## beta-Si3N4 in P63/m
RPBE results
V/N: 10.8 Å³ per atom
measured: volume = 10.39 Å³/atom (200 K, diffraction)

## Cu2InGaO4 in P-3m1
SevenNet-l3i5+D3(BJ) (machine-learned potential) results
V/N: 12.4 Å³ per atom

## 3R-WS2 in R3m
LDA results
V/N: 17.1 Å³ per atom
measured: volume = 17.74 Å³/atom (diffraction)

## Cd3ZnS4 in Cm, -2.4% uniaxial strain along [100]
GGA-PBEsol results
V/N: 23.0 Å³ per atom